DFT results

compound, space group, case, method, workfunction [eV], experimental value
ThNi2Si2, "I4/mmm, No. 139", "(1 0 3) slab, spin polarization neglected", DFT (r2SCAN), 3.93, -
V3W6Mo2, "C2/m, No. 12", (2 0 -1) slab, DFT (r2SCAN), 4.06, -
TaNiIr, "Pnma, No. 62", "(1 1 2) slab, spin polarization neglected", DFT (r2SCAN), 4.26, -
Sn2Sb, "P-3m1, No. 164", (02-21) slab, r2SCAN+rVV10, 4.25, -
CrSi12As6, "R-3, No. 148", (10-11) slab, DFT (r2SCAN), 4.71, -
Cu3GeS4, Pmn21, (110) surface, r2SCAN+rVV10, 5.64, -
Sc4Ru5In, "R-3m, No. 166", (01-18) slab, DFT (r2SCAN), 3.47, -
HfTi5GaBiH2, "P4/mmm, No. 123", (1 1 2) slab, DFT (PBEsol), 4.26, -
YSc4O, "Cmcm, No. 63", (1 0 0) slab, r2SCAN+rVV10, 3.27, -
Ca2Mg2Cu3Zn12, "R-3m, No. 166", (10-11) slab, DFT (r2SCAN), 3.70, -
HfMnNi4Ga2, "R-3m, No. 166", (01-18) slab, DFT (r2SCAN), 4.38, -
Ba4Pt9Au3, "R-3m, No. 166", (10-14) slab, DFT (r2SCAN), 2.54, -
ThCu5Sn, "Pnma, No. 62", (0 1 0) slab, r2SCAN+rVV10, 4.06, -
WRuSi, "Pnma, No. 62", (1 1 1) slab, DFT (r2SCAN), 4.65, -
orthorhombic perovskite CaCoO3, -, (0 2 1) slab, DFT (r2SCAN), 5.96, -
Ta8MoGa2Sn, C2/c, (11-2) surface, DFT (r2SCAN), 3.89, -
Ca3Y3Bi2Te4, "P-3m1, No. 164", (01-13) slab, r2SCAN+rVV10, 2.95, -
ZrPd2Be3, "P6/mmm, No. 191", (10-12) slab, r2SCAN+rVV10, 4.23, -
Pd4ZnAl3, "I4/mmm, No. 139", (1 0 1) slab, DFT (r2SCAN), 4.44, -
IrV2O6, "P42/mnm, No. 136", (1 0 1) slab, DFT (r2SCAN), 6.67, -
ordered PtHg0.25Zn0.75, "P4/nmm, No. 129", (0 0 1) slab, DFT (r2SCAN), 4.57, -
NbW3, "Immm, No. 71", (0 1 0) slab, DFT (r2SCAN), 4.69, -
orthorhombic SrNbO3, -, (1 0 0) slab, DFT (r2SCAN), 2.76, -
BaSrF, "P4/nmm, No. 129", (1 0 2) slab, DFT (r2SCAN), 2.47, -
SrAg2Si2, "I4/mmm, No. 139", (1 1 0) slab, DFT (r2SCAN), 3.66, -
TiNb2, "P21/m, No. 11", (2 0 1) slab, r2SCAN+rVV10, 3.88, -
TiBeB, "P63/mmc, No. 194", (10-12) slab, DFT (r2SCAN), 4.40, -
Au2Cd3, "Cmcm, No. 63", (1 1 0) slab, DFT (r2SCAN), 4.29, -
MnFe6Co2, C2/m, (10-1) surface, DFT (r2SCAN), 3.82, -
Pd5Au2In2, "Cmcm, No. 63", (1 0 0) slab, DFT (r2SCAN), 4.67, -
SnSb2Te4, "R3m, No. 160", (11-20) slab, r2SCAN+rVV10, 4.73, "SnSb2Te4 (R-3m): work function = 5 eV ((0001) face, 90 K, two-photon photoemission)"
CsRb8AuO, Cmcm, (031) surface, DFT (r2SCAN), 2.00, -